DFT results

At the PBEsol level, V2Au6AlC in P2/m (compare: mixture) shows a PBEsol band gap of 0.00 eV.
At the PBEsol level, VOF3 in Cc (compare: structure) shows a PBEsol band gap of 4.33 eV.
According to PBEsol, BaScCu8 in R3m (compare: mixture) has a PBEsol band gap of 0.00 eV.
According to PBEsol, Cu3Au-type Pd3Pb (compare: elements) has a PBEsol band gap of 0.00 eV.
According to PBEsol, Dy5Pd2Bi in I4/mcm (compare: mixture) (remark: 4f levels left out) has a PBEsol band gap of 0.00 eV.
According to PBEsol, cubic MgO2 (compare: mixture) has a PBEsol band gap of 3.96 eV. Measurements on MgO2 (Pa-3) find an optical gap of 4.41 eV (nanostructure, UV-Vis absorption).
According to PBEsol, Hf4NS in P6_3/mmc (compare: mixture) has a PBEsol band gap of 0.00 eV.
At the PBEsol level, B1 HfN (compare: structure) shows a PBEsol band gap of 0.00 eV. In the lab, HfN (Fm-3m) shows a band gap of 0 eV (a metal, no gap).
At the PBEsol level, LiZn2GaO4 in Pc (compare: mixture) shows a PBEsol band gap of 1.90 eV.